Calculated properties

In experiments on ScS (Fm-3m), the superconducting temperature is 4.8 K (by specific heat, on a polycrystal).
Q: What does isotropic Eliashberg theory in PBEsol give for NaCl-type ScS?
A: The isotropic Migdal–Eliashberg critical temperature is 6.0 K.

Q: What does HSE06, with a core hole give for In3TaO6 (P312) (element: O)?
A: The spread of O 1s binding energies across sites (HSE06) is 0.00 eV.

In the lab, Li2SrGeS4 (I-42m) shows a band gap of 3.75 eV (powder, optical absorption edge).
Q: What does HSE06 give for Li$_2$SrGeS$_4$ (I-42m, No. 121)?
A: The theoretical energy band gap is 3.24 eV.

Task: estimate the r2SCAN result for VRu (Pmma).
Answer: E$_{form}$ -0.32 eV/atom

Q: What does r²SCAN+rVV10 give for BaCu$_2$SnTe$_4$ (Ama2, No. 40)?
A: The calculated density is 5.88 g/cm^3, the E$_{compound}$ − E$_{competing}$ phases is 22 meV/atom and the E$_{coh}$ is 3.63 eV/atom.

Q: What does r2SCAN give for HgSbO3 (P41212)?
A: The E$_{form}$ is -1.17 eV/atom.

Q: What does Boltzmann equation in r²SCAN give for ZnSb$_2$ (P4$_1$2$_1$2, No. 92) (temperature: 300)?
A: The average κ$_L$ at 300 K (BTE, r2SCAN) is 6.43 W/(m K), the r2SCAN BTE phonon thermal conductivity κ$_{ph}$ in the direction of poorest heat conduction at 300 K is 5.14 W/(m K), the κ$_L$,max/κ$_L$,min at 300 K (r2SCAN, BTE) is 1.38, the average frequency-normalised phonon linewidth at 300 K (Boltzmann transport, r2SCAN) is 0.77 % and the coherence fraction κ$_C$/(κ$_P$ + κ$_C$) at 300 K from r2SCAN BTE calculations is 1.50 %.

Task: estimate the r²SCAN+D4 result for Sc$_2$TiN$_2$ (P-3m1, No. 164).
Answer: E$_{form}$ -1.72 eV/atom